Calculated properties

## fcc Ru
LDA results
mean atomic volume: 13.1 Å^3/atom
experiment: Ru (P63/mmc): volume 13.57 Å³/atom (diffraction)

## ordered In0.5Al0.5Sb in R3m, No. 160
PBE results
theoretical smallest direct gap: 0.248 eV

## PrAlSn in I4_1md, No. 109, biaxially strained by +1.5% in the (001) plane
PBE results
magnetic moment: 0.82 μB per atom

## Y3C2I in P-3m1, No. 164
PBE results
a-axis lattice constant: 3.735 Å
cell length c: 10.44 Å
mass density: 5.499 g/cm3
mean distance to the closest neighbouring atom: 2.614 Å

## t-ZrO2, at a pressure of 2.5 GPa
PBE results
wavenumber of the lowest-lying optical phonon at the Brillouin zone centre (negative if imaginary): 112.7 cm^-1

## CsCu2I3 in Cmcm, No. 63
PET-OMat-S (machine-learned potential) results
mean atomic volume: 38.0 Å^3/atom
experiment: volume 35.30 Å³/atom (diffraction)

## Bi3SbTe6 in Pm, No. 6, biaxially strained by +1.5% in the (001) plane
PBE+D3(BJ) results
remark: doubtful: the gap is so narrow that the bands may be crossed or inverted
theoretical smallest direct gap: 0.097 eV

## CaPd2As2 in I4/mmm, +3% biaxial strain in the (001) plane
r²SCAN results
electronic DOS in a window of about ±0.2 eV centered on the Fermi energy: 0.367 states/eV per atom
strain energy Es: 10.94 meV per atom
half-trace of the in-plane stress tensor (compression negative): 2.975 GPa

## Pb2ZnSn2Te5 in P4mm, No. 99
PBEsol results
remark: doubtful
electronic DOS in a window of about ±0.2 eV centered on the Fermi energy: 0.286 states/eV per atom

## GdCuSn in P63mc, +1% uniaxial strain along [1-100]
PBE results
a-axis lattice constant: 4.605 Å
cell length c: 7.375 Å
mass density: 8.377 g/cm3
mean distance to the closest neighbouring atom: 2.803 Å
shortest bond length from Cu to its first coordination sphere: 2.718 Å
longest Cu bond length in the first coordination shell: 3.059 Å
experiment: unstrained GdCuSn (P63mc): a = 4.533, c = 7.373 Å (polycrystal, 295 K, powder X-ray diffraction)

## Li2CdSiSe4 in I-4, No. 82, biaxially strained by +2.4% in the (001) plane, cell otherwise fixed
PBEsol results
effective mass of electrons: 0.25 mₑ

## anatase TiO2 in I41/amd, +2.4% uniaxial strain along [001]
PET-MAD-S 1.6 (machine-learned potential) results
remark: without LO-TO splitting
highest phonon wavenumber at q = 0 (without LO–TO splitting): 617 cm^-1
experiment: unstrained TiO2 (anatase, I41/amd): highest zone-centre phonon 639 cm⁻¹ (powder, Raman)

## ordered Na1.5Li0.5ZnS2 in Imm2, No. 44
PBE results
effective mass of electrons: 0.23 mₑ

## Pb2SnTiO6 in P2_1/c, No. 14, biaxially strained by +3% in the (001) plane
r²SCAN results
theoretical smallest direct gap: 1.929 eV

## BaAl4 in I4/mmm, No. 139, at a pressure of 1 GPa
r²SCAN results
a-axis lattice constant: 4.528 Å
cell length c: 11.28 Å
mass density: 3.521 g/cm3
mean distance to the closest neighbouring atom: 2.851 Å
shortest bond length from Ba to its first coordination sphere: 3.473 Å
longest Ba bond length in the first coordination shell: 3.617 Å
experiment: BaAl4 (I4/mmm) at ambient pressure: density 3.54 g/cm³ (X-ray density); BaAl4 (body-centred tetragonal BaAl4 type, I4/mmm) at ambient pressure: a = 4.566, c = 11.278 Å

## CsMn2P2 in I4/mmm, No. 139
PBEsol results
electronic DOS in a window of about ±0.2 eV centered on the Fermi energy: 0.675 states/eV per atom
spin polarization near EF: -68.61 %
highest spin magnetic moment among all atomic sites: 1.801 μB
experiment: ordered moment 2.94 μB (for Mn, 3.5 K, neutron powder diffraction)